tetradymite Bi2Te2S by r2SCAN+rVV10 → atomic volume 32 A^3/atom; vs measured: volume 32.48 Å³/atom (diffraction)
NaBiS2 (Fd-3m) by r2SCAN+rVV10 → atomic volume 23 A^3/atom